Calculations on Hf2Si4TiZr in Pmm2, #25 with DFT-PBEsol yield an average volume per atom of 17 Å3/atom. With PET-OMAD-S (machine-learned potential), we obtain for ordered Ba0.5Sr0.5Hg5 in P6/mmm, #191 an average volume per atom of 27 Å3/atom. With DFT-PBEsol, we obtain for MnSn2Zr in Pmm2, #25 (ferromagnetic (100) sheets with alternating magnetization) an average volume per atom of 20 Å3/atom. With DFT-r2SCAN, we obtain for CdSSeZn in Pmm2, #25 an average volume per atom of 24 Å3/atom. Calculations on Mo4S5SeTe2 in P3m1 (-4.5% biaxial strain in the (0001) plane) with rev-vdW-DF2 yield an average volume per atom of 18 Å3/atom. Calculations on As2CrMnNi2 in P-62m, #189 ((0001) biaxial strain, ε = +1%) with DFT-PBEsol yield an average volume per atom of 13 Å3/atom. Calculations on ordered Zr0.25Ti0.75Se2 in P-4m2, #115 ((100) biaxial strain, ε = -2%) with DFT-PBEsol yield an average volume per atom of 22 Å3/atom. With PET-OMat-S (machine-learned potential), we obtain for ordered HgS0.5Se0.5 in P3m1, #156 (+1% uniaxial strain parallel to [0001]) an average volume per atom of 29 Å3/atom. Calculations on mullite-type Al4Bi2O9 with DFT-PBEsol yield an average volume per atom of 12 Å3/atom. Measurements on it find a volume of 11.87 Å³/atom (diffraction). With PET-OMat-S (machine-learned potential), we obtain for CsI6RbTe in F-43m, #216 an average volume per atom of 48 Å3/atom. With DFT-PBE, we obtain for Al4S2SeTe in Fmm2, #42 an average volume per atom of 25 Å3/atom. Calculations on Ge2Si in I4/mmm, #139 with DFT-PBEsol yield an average volume per atom of 17 Å3/atom. Calculations on wurtzite GaSb (-1.5% uniaxial strain parallel to [11-20]) with PW91 yield an average volume per atom of 30 Å3/atom. Calculations on Co2O4Ta in Imma, #74 with PET-OMat-S (machine-learned potential) yield an average volume per atom of 12 Å3/atom. With PBE+D3(BJ), we obtain for NbS8Sn2W in P3m1, #156 an average volume per atom of 20 Å3/atom. Calculations on ordered Sn0.5Ge0.3Si0.2 in Cm, #8 ((001) biaxial strain, ε = +1%) with PET-OMat-S (machine-learned potential) yield an average volume per atom of 30 Å3/atom. Calculations on chalcopyrite As2CdSi with DFT-PBE yield an average volume per atom of 25 Å3/atom. With DFT-PBE, we obtain for rock salt BaS (-1% uniaxial strain parallel to [001]) an average volume per atom of 33 Å3/atom. In experiments on unstrained BaS (Fm-3m), the volume is 32.58 Å³/atom (diffraction). With DFT-r2SCAN, we obtain for Ag2H8SiZn in P3m1, #156 an average volume per atom of 14 Å3/atom. Calculations on NbSnS2Se2 in P3m1 with PBE+D3(BJ) yield an average volume per atom of 21 Å3/atom. With DFT-PBE, we obtain for Ti3NbO8 in P2/m (-3% biaxial strain in the (100) plane) an average volume per atom of 11 Å3/atom. With DFT-PBEsol, we obtain for K3NaTe2O6 in P-3 (-3.6% biaxial strain in the (0001) plane) an average volume per atom of 17 Å3/atom. With DFT (LDA), we obtain for GaGe2SbSe5 in P3m1, #156 an average volume per atom of 22 Å3/atom. Calculations on MoNbSi6Ta in P2, #3 (+2% uniaxial strain parallel to [001]) with DFT-PBEsol yield an average volume per atom of 14 Å3/atom. Calculations on Ag2Te in I4/mmm with MACE-MPA-0 (machine-learned potential) yield an average volume per atom of 25 Å3/atom. As measured, Ag2Te (P21/c) has a volume of 22.56 Å³/atom (297 K, diffraction). With MACE-MPA-0 (machine-learned potential), we obtain for Fe12PdPt3 in I4/mmm, #139 (+2% uniaxial strain parallel to [001]) an average volume per atom of 13 Å3/atom. With DFT-PBE, we obtain for MnFeCo6 in Fm-3m an average volume per atom of 11 Å3/atom. With DFT-PBEsol, we obtain for FePt in R-3m, #166 an average volume per atom of 14 Å3/atom. When FePt (P4/mmm) is measured, the volume is 13.70 Å³/atom (diffraction). With CHGNet 0.3.0 (machine-learned potential), we obtain for KRbSn2O3 in R-3m an average volume per atom of 25 Å3/atom. With GFN1-xTB (tight binding), we obtain for ordered Sn0.125Si0.875C in P3m1, #156 ((0001) biaxial strain, ε = -1.2%) an average volume per atom of 11 Å3/atom. Calculations on CGeO5V in P31, #144 with PBE+U yield an average volume per atom of 10 Å3/atom. Calculations on Cd2MgSeTe2 in P3m1 with DFT-PBE yield an average volume per atom of 33 Å3/atom.